Within DFT (r2SCAN), lammerite (Cu$_{3}$As$_{2}$O$_{8}$) (P2$_{1}$/c) is found to have a volume of 11 Å³ per atom. Measurements on it find a volume of 11.37 Å³/atom (diffraction).